First-principles data

B2 C2 Sr1(100) slab in #127, 10.8 Å slab by r²SCAN+D3(BJ)-ATM+SOC → CBM depth below vacuum 3.72 eV
As1 Ga1 In3 P3 in #38, V_P[0] center (next to 1 Ga and 3 In), 32 atoms per supercell by r²SCAN+D3(BJ) (remark: doubtful) → total spin magnetic moment of the cell 0.333 Bohr magnetons, maximum spin magnetic moment on a single atom 0.038 Bohr magnetons
Pt4 S4 Se3 Te1 in #156, Ga_Pt center (next to 6 Se), 1/12 substitution by r²SCAN+rVV10 → substitution energy -0.26 eV
In6 Mg5 Sr1, thin (010)-oriented layer, ~7 Å thick ({110} of the parent tetragonal lattice), outermost In replaced by Sn by PBEsol (remark: doubtful) → mean density of states in a window of roughly ±0.2 eV centred on EF 0.548 states/eV per atom
Sm1 Tl1(110) slab in #221, 5.5 Å slab by PBEsol+SOC → magnetic moment 3.03 μB/atom
N1 Y2(10-11) slab in #166, 8.9 Å slab by r2SCAN → surface energy σ 1.30 J m⁻²
Ag1 In1 Sr1 Zn2 in #5, Li_Ag center, 1/5 substitution by PBEsol → substitution energy 0.23 eV
CuP2BiSe6 in R-3 by HSEsol → calculated energy gap 1.99 eV; vs experiment: CuP2BiSe6 (P-31c): band gap 1.2 eV (powder, 295 K, diffuse reflectance)
chalcopyrite AgAlSe2 in I-42d, S substituting for Se, 1 in 16 by r²SCAN-L (remark: doubtful: it includes the strain energy of another functional's geometry) → substitution energy -0.37 eV
Sn2Ge5 in Cm, P substituting for Ge (site 3 of 10), 1 in 30 by r2SCAN → mean density of states in a window of roughly ±0.4 eV centred on EF 0.121 states/eV per atom
Mo1 Se2 Te2 V1 in #6, two-dimensional crystal, layer number N = 1 by rVV10 → formation energy per atom -0.26 eV/atom
Al1 C1 Ta2(11-20) slab in #160, 4.6 Å slab by HSE06 (remark: doubtful: it includes the strain energy of another functional's geometry) → surface energy σ 2.93 J m⁻²
Cd4 Mg2 Se3 Te3 in #8, Sb_Mg center (next to 3 Se and 1 Te), 1/6 substitution by LDA (remark: doubtful: the moment doesn't fit the electron count, so bands are partly filled on this k-mesh) → calculated maximum gap around the Fermi energy 0.798 eV, calculated occupied-unoccupied gap 0.000 eV
NaH3N2C2O3 in #11, As_O center (site 1 of 3), 1/12 substitution by HSE06 → substitution energy 3.88 eV
F6 In1 Rh1 in #12, two-dimensional crystal, layer number N = 1 by HSE12 → valence band maximum below the vacuum level 9.45 eV
Fe1 Ni1 Pd1 in #107 by PET-OMat-S (machine-learned potential) → C44 98.30 GPa, Voigt-Reuss-Hill Poisson ratio ν_VRH 0.306, speed of sound (longitudinal, polycrystalline) 5.049 km/s, transverse elastic wave velocity in the polycrystal 2.671 km/s, elastic-constant Debye temperature TD 380.6 K